{"formula": "IrRu3O8", "sg": "Immm", "xc": "DFT-PBEsol", "calculated band gap [eV]": 0.00}
{"formula": "LiAgSb2O4", "sg": "Pm, no. 6", "xc": "DFT-PBEsol", "calculated band gap [eV]": 2.03}
{"formula": "barium nickel oxide BaNiO3", "sg": "P63mc, no. 186", "xc": "GW (G0W0 from PBEsol)", "calculated band gap [eV]": 2.42}
{"formula": "intermetallic Hf3Au2CuAl3(10-10)", "sg": "P-62m, no. 189", "case": "d_slab = 5.8 Å", "xc": "hybrid DFT (HSE06)", "calculated band gap [eV]": 0.00}
{"formula": "Mg3ZnGa2P2N8", "sg": "P1, no. 1", "xc": "r2SCAN+D3(BJ)-ATM", "calculated band gap [eV]": 3.06}
{"formula": "barium palladium germanide BaPd2Ge", "sg": "R-3m, no. 166", "xc": "optB88-vdW", "calculated band gap [eV]": 0.00}
{"formula": "Zr3Fe2Cu", "case": "(110) film, about 9 Å thick, with Ag for the outermost Cu", "xc": "hybrid DFT (HSE06)", "calculated band gap [eV]": 0.00}
{"formula": "V11Fe", "sg": "Immm", "xc": "BEEF-vdW", "calculated band gap [eV]": 0.00}
{"formula": "BaSrSeTe", "sg": "R3m, no. 160", "xc": "hybrid DFT (HSE06)", "calculated band gap [eV]": 2.47}
{"formula": "Li3MoO3F3", "sg": "R3, no. 146", "xc": "PBEsol0", "calculated band gap [eV]": 6.55}
{"formula": "InAl4P3Sb2(11-20)", "sg": "R3m, no. 160", "case": "d_slab = 4.1 Å", "xc": "hybrid DFT (HSE06)", "calculated band gap [eV]": 2.48}
{"formula": "thulium iron silicide TmFe2Si2", "sg": "I4/mmm, no. 139", "xc": "hybrid DFT (HSE06)", "calculated band gap [eV]": 0.00}
{"formula": "magnesium vanadium oxide Mg5VO6", "sg": "C2/m, no. 12", "case": "(010) facet, d_slab = 9.0 Å", "xc": "HSEsol", "calculated band gap [eV]": 0.00}
{"formula": "LiInSe2", "sg": "R-3m", "case": "(10-10) surface, 11.2 Å film", "xc": "DFT (r2SCAN)", "calculated band gap [eV]": 0.00, "experiment": "bulk LiInSe2 (Pna21): band gap 2.83 eV (300 K, UV-vis-NIR transmission)"}
{"formula": "intermetallic AgCuGa4(101)", "sg": "P4/mmm, no. 123", "case": "d_slab = 13.7 Å", "xc": "r2SCAN+rVV10", "calculated band gap [eV]": 0.00}
{"formula": "Al5GaS6", "sg": "Cm", "xc": "r2SCAN+D3(BJ)", "calculated band gap [eV]": 1.88}